Computed values

With the RPA on formation and cohesion (on r2SCAN's orbitals), we obtain for Ca6ZrO8 (space group Fm-3m) (remark: from hcp Zr) a formation energy from exact exchange plus RPA correlation (EXX+RPA) of -3.33 eV per atom.
Calculations on Co2VGa (space group Fm-3m) with the RPA on formation and cohesion (on r2SCAN's orbitals) (remark: from ferromagnetic hcp Co) yield a formation energy from exact exchange plus RPA correlation (EXX+RPA) of -0.266 eV per atom. As measured, it has a formation enthalpy of -113 kJ/mol (at 298 K, by direct synthesis calorimetry).
With the RPA on formation and cohesion (on r2SCAN's orbitals), we obtain for MgGeN2 (space group I-42d) a formation energy from exact exchange plus RPA correlation (EXX+RPA) of -0.69 eV per atom and an atomisation energy per atom within the random phase approximation (RPA) of 4.38 eV per atom.
Calculations on orthorhombic vanadium(III) phosphate (space group Cmcm) with the RPA on formation and cohesion (on r2SCAN's orbitals) (remark: from bcc V and O2 molecules) yield a formation energy from exact exchange plus RPA correlation (EXX+RPA) of -2.461 eV per atom.
With the RPA on formation and cohesion (on r2SCAN's orbitals), we obtain for SrLaTe2 (space group R-3m) a formation energy from exact exchange plus RPA correlation (EXX+RPA) of -1.79 eV per atom.
With the RPA on formation and cohesion (on r2SCAN's orbitals), we obtain for CaSbO2I (space group P2_1/m) a formation energy from exact exchange plus RPA correlation (EXX+RPA) of -2.02 eV per atom and an atomisation energy per atom within the random phase approximation (RPA) of 4.09 eV per atom.
With the RPA on formation and cohesion (on r2SCAN's orbitals), we obtain for gallium aluminum arsenide (GaAl3As4) (space group P-43m) (remark: from grey As) a formation energy from exact exchange plus RPA correlation (EXX+RPA) of -0.60 eV per atom.
Calculations on the Co-In compound CoIn2 (space group Fm-3m) with the RPA on formation and cohesion (on r2SCAN's orbitals) (remark: from fcc In) yield a formation energy from exact exchange plus RPA correlation (EXX+RPA) of 0.08 eV per atom.
Calculations on palladium sulfide (Pd3S8) (space group P-1) with the RPA on formation and cohesion (on r2SCAN's orbitals) yield a formation energy from exact exchange plus RPA correlation (EXX+RPA) of -0.16 eV per atom and an atomisation energy per atom within the random phase approximation (RPA) of 3.13 eV per atom.
With the RPA on formation and cohesion (on r2SCAN's orbitals), we obtain for the Co-Ta-Al compound Co2TaAl (space group Fm-3m) (remark: from ferromagnetic hcp Co) a formation energy from exact exchange plus RPA correlation (EXX+RPA) of -0.392 eV per atom.
Calculations on the Nb-Au-Al compound NbAuAl2 (space group P4/mmm) with the RPA on formation and cohesion (on r2SCAN's orbitals) yield a formation energy from exact exchange plus RPA correlation (EXX+RPA) of -0.293 eV per atom and an atomisation energy per atom within the random phase approximation (RPA) of 4.47 eV per atom.
Calculations on BiAl(BO3)2 (space group C2) with the RPA on formation and cohesion (on r2SCAN's orbitals) yield a formation energy from exact exchange plus RPA correlation (EXX+RPA) of -2.48 eV per atom and an atomisation energy per atom within the random phase approximation (RPA) of 5.65 eV per atom.
Calculations on AlN (aluminum nitride) (space group F-43m) with the RPA on formation and cohesion (on r2SCAN's orbitals) yield a formation energy from exact exchange plus RPA correlation (EXX+RPA) of -1.59 eV per atom and an atomisation energy per atom within the random phase approximation (RPA) of 5.59 eV per atom. Measurements on AlN (P63mc) find a formation enthalpy of -318 kJ/mol (298 K, Kubaschewski thermochemical tables). Measurements on AlN (wurtzite, P63mc) find a cohesive energy of 5.835 eV per atom.
With the RPA on formation and cohesion (on r2SCAN's orbitals), we obtain for the Mn-Fe-Al compound Mn2FeAl3 (space group P4/mmm) (remark: from α-Mn) a formation energy from exact exchange plus RPA correlation (EXX+RPA) of -0.278 eV per atom.
With the RPA on formation and cohesion (on r2SCAN's orbitals), we obtain for zirconium selenide (Zr3Se4) (space group Cmmm) (remark: from hcp Zr) a formation energy from exact exchange plus RPA correlation (EXX+RPA) of -1.46 eV per atom.
With the RPA on formation and cohesion (on r2SCAN's orbitals), we obtain for lanthanum copper niobium oxide (LaCuNb2O7) (space group P4/mmm) a formation energy from exact exchange plus RPA correlation (EXX+RPA) of -2.70 eV per atom.
With the RPA on formation and cohesion (on r2SCAN's orbitals), we obtain for copper gallium tin sulfide (CuGaSnS4) (space group Imma) (remark: from white Sn) a formation energy from exact exchange plus RPA correlation (EXX+RPA) of -0.61 eV per atom.
With the RPA on formation and cohesion (on r2SCAN's orbitals), we obtain for Ba2ZnTeO6 (space group Fm-3m) a formation energy from exact exchange plus RPA correlation (EXX+RPA) of -2.28 eV per atom and an atomisation energy per atom within the random phase approximation (RPA) of 4.44 eV per atom.
Calculations on anti-Ruddlesden-Popper Sr4Sb2O with the RPA on formation and cohesion (on r2SCAN's orbitals) yield a formation energy from exact exchange plus RPA correlation (EXX+RPA) of -1.81 eV per atom and an atomisation energy per atom within the random phase approximation (RPA) of 3.81 eV per atom.
Calculations on InGaAsP (space group R3m) with the RPA on formation and cohesion (on r2SCAN's orbitals) yield a formation energy from exact exchange plus RPA correlation (EXX+RPA) of -0.33 eV per atom and an atomisation energy per atom within the random phase approximation (RPA) of 3.17 eV per atom.
Calculations on niobium sulfide (Nb2S) (space group P4/nmm) with the RPA on formation and cohesion (on r2SCAN's orbitals) yield a formation energy from exact exchange plus RPA correlation (EXX+RPA) of -0.73 eV per atom and an atomisation energy per atom within the random phase approximation (RPA) of 6.29 eV per atom.
Calculations on double perovskite Ba2MgWO6 (space group Fm-3m) with the RPA on formation and cohesion (on r2SCAN's orbitals) yield a formation energy from exact exchange plus RPA correlation (EXX+RPA) of -3.00 eV per atom and an atomisation energy per atom within the random phase approximation (RPA) of 5.81 eV per atom.
Calculations on Ca4N2S (space group Cmcm) with the RPA on formation and cohesion (on r2SCAN's orbitals) yield a formation energy from exact exchange plus RPA correlation (EXX+RPA) of -1.27 eV per atom and an atomisation energy per atom within the random phase approximation (RPA) of 3.91 eV per atom.
With the RPA on formation and cohesion (on r2SCAN's orbitals), we obtain for TiV7 (space group R-3m) (remark: from hcp Ti) a formation energy from exact exchange plus RPA correlation (EXX+RPA) of 0.10 eV per atom.
With the RPA on formation and cohesion (on r2SCAN's orbitals), we obtain for tin selenide (Sn3Se4) (space group Pbam) (remark: from white Sn) a formation energy from exact exchange plus RPA correlation (EXX+RPA) of -0.443 eV per atom.
With the RPA on formation and cohesion (on r2SCAN's orbitals), we obtain for the Ca-La-Pt compound Ca2LaPt2 (space group R-3) a formation energy from exact exchange plus RPA correlation (EXX+RPA) of -0.84 eV per atom.
Calculations on Heusler Co2MnSi with the RPA on formation and cohesion (on r2SCAN's orbitals) (remark: from ferromagnetic hcp Co and α-Mn) yield a formation energy from exact exchange plus RPA correlation (EXX+RPA) of -0.356 eV per atom. Experimentally, it has a formation enthalpy of -169.6 kJ/mol (powder, 298 K, high-temperature direct synthesis calorimetry).
Calculations on the Sc-Cu-In compound ScCu4In (space group F-43m) with the RPA on formation and cohesion (on r2SCAN's orbitals) (remark: from fcc In) yield a formation energy from exact exchange plus RPA correlation (EXX+RPA) of -0.305 eV per atom.
With the RPA on formation and cohesion (on r2SCAN's orbitals), we obtain for Mg3N2 (space group P-3m1) a formation energy from exact exchange plus RPA correlation (EXX+RPA) of -0.80 eV per atom and an atomisation energy per atom within the random phase approximation (RPA) of 3.53 eV per atom. Measurements on Mg3N2 (Ia-3) find a cohesive energy of 442.96 kcal/mol (enthalpy of atomisation at 298.15 K). Measurements on Mg3N2 (cubic, Ia-3) find a formation enthalpy of -461.5 kJ/mol (298 K).
Calculations on the Co-Ga compound CoGa2 (space group I4/mcm) with the RPA on formation and cohesion (on r2SCAN's orbitals) (remark: from ferromagnetic hcp Co) yield a formation energy from exact exchange plus RPA correlation (EXX+RPA) of -0.144 eV per atom.
With the RPA on formation and cohesion (on r2SCAN's orbitals), we obtain for HfTiRu2 (space group Fm-3m) (remark: from hcp Ti) a formation energy from exact exchange plus RPA correlation (EXX+RPA) of -0.779 eV per atom.
Calculations on Ti3SnO8 (space group P2) with the RPA on formation and cohesion (on r2SCAN's orbitals) (remark: from hcp Ti and white Sn) yield a formation energy from exact exchange plus RPA correlation (EXX+RPA) of -2.87 eV per atom.